LDA run on Ag finished: density of states within about 0.2 eV of the Fermi energy = 0.251 states/eV per atom, average vF = 14.75 10⁵ m/s, Hill shear modulus = 39.58 GPa, aggregate Young's modulus Y (VRH) = 108.2 GPa, elastic stiffness coefficient c11 = 160.9 GPa, elastic stiffness coefficient c12 = 123.0 GPa [measured: shear modulus = 30 GPa (fcc), Young's modulus = 75 GPa (annealed), C11 = 124 GPa (fcc, 298 K), C12 = 93 GPa (single crystal, 300 K)]
PET-OMAD-S (machine-learned potential) run on ScNbGa4 (space group F222) (remark: without LO-TO splitting) finished: ω_max(Γ) = 253 cm⁻¹
GGA-PBE run on ScBi2MnO6 (space group R3) finished: density of states within about 0.2 eV of the Fermi energy = 0.399 states/eV per atom, near-EF spin polarization = 100 %, largest on-site spin moment = 3.607 Bohr magnetons
optB88-vdW run on CoFe (space group R-3m) finished: formation enthalpy = 0.1 eV/atom
GGA-PBEsol run on ordered Ga0.5Al0.5As0.5Sb0.5 (space group P3m1) finished: formation enthalpy = -0.2 eV/atom
PET-OMAD-S (machine-learned potential) run on SiGe (space group P63mc) finished: atomic volume = 21 Å3/atom
GGA-PBE run on Tm9Co5Si8 (space group Immm) finished: unit-cell parameter a = 4.067 angstrom, cell length b = 8.905 angstrom, lattice parameter c = 21.94 angstrom
PBE+D2 run on H2MnO2, free-standing 2D crystal, in-plane strain: +2%, biaxial finished: conduction band minimum below the vacuum level = 1.8 eV
r²SCAN+rVV10 run on ordered AlSe0.5S0.5 (space group P-6m2) (remark: doubtful: it includes the strain energy of another functional's geometry) finished: formation enthalpy = -0.9 eV/atom
GGA-PBE run on cubic BaTiO3, +1% biaxial strain parallel to (001) finished: atomic volume = 13 Å3/atom [measured: unstrained BaTiO3 (Pm-3m): volume = 12.87 Å³/atom (diffraction)]
GGA-PBE run on ZrRuN (space group Pmn2_1) finished: density of states within about 0.2 eV of the Fermi energy = 0.572 states/eV per atom
GGA-PBEsol run on ordered InTe0.5Se0.5, free-standing 2D crystal finished: theoretical minimum direct band gap = 1.129 eV